{"formula": "Hf4ScGaN2", "sg": "P-6m2, no. 187", "xc": "r²SCAN", "density of states within about 0.2 eV of the Fermi level [states/eV per atom]": 0.475}
{"formula": "BiSbTe3", "case": "atomically thin sheet, uniaxial strain εxx = +4%, x ∥ shortest lattice vector", "xc": "HSEsol", "calculated band gap [eV]": 0.88}
{"formula": "TaAlGe", "sg": "Cmcm", "xc": "r²SCAN", "density [g/cm³]": 9.608, "mean distance to the nearest neighbour [Å]": 2.650, "lattice constant a [Å]": 3.749, "lattice constant b [Å]": 13.99, "lattice constant c [Å]": 3.699, "mean distance from the Ta site to its 12 nearest neighbours [Å]": 2.882}
{"formula": "SrNiSn3", "sg": "I4mm, no. 107", "xc": "PET-OMat-S (machine-learned potential)", "volume [Å³/atom]": 25.1, "expt.": "volume 24.44 Å³/atom (diffraction)"}
{"formula": "Y3PdZn2", "sg": "P4/mmm, no. 123", "case": "under uniaxial strain of +1.2% in the [001] direction", "xc": "r²SCAN", "mean transverse strain [%]": -0.359}
{"formula": "RhCo7", "sg": "P-6m2", "case": "+1.2% biaxial strain in the (11-20) plane", "xc": "r²SCAN", "density of states within about 0.2 eV of the Fermi level [states/eV per atom]": 0.792, "spin polarisation near the Fermi level [%]": -64.65, "largest spin moment on one atom [μB]": 1.949, "energy relative to the unstrained cell [meV/atom]": 3.193, "mean in-plane stress, positive in tension [GPa]": 3.813}
{"formula": "VCoSi", "sg": "P-62m, no. 189", "xc": "PBEsol", "net moment [μB/atom]": 0.00}
{"formula": "InSiGe2C3N", "sg": "Pm, no. 6", "xc": "HISS+SOC", "lowest optical phonon at the zone centre (negative if imaginary) [cm⁻¹]": 136.0}
{"formula": "BaRh2Sn", "sg": "Pmmn, no. 59", "xc": "HSE06", "calculated band gap [eV]": 0.00}
{"formula": "PbHgS2", "sg": "P4/mmm, no. 123", "xc": "PET-MAD-S 1.6 (machine-learned potential)", "shear modulus (Hill average) [GPa]": 24.61, "Young's modulus (Hill average) [GPa]": 65.14, "elastic constant C11 [GPa]": 95.03, "elastic constant C12 [GPa]": 53.09, "elastic constant C13 [GPa]": 38.29, "elastic constant C33 [GPa]": 104.6}
{"formula": "Y2PdAu3Ga4", "sg": "P-4m2", "xc": "PET-OMat-S (machine-learned potential)", "energy of formation [eV/atom]": -0.66}
{"formula": "CuIn2Bi", "sg": "R3m, no. 160", "xc": "PBEsol", "volume [Å³/atom]": 23.9}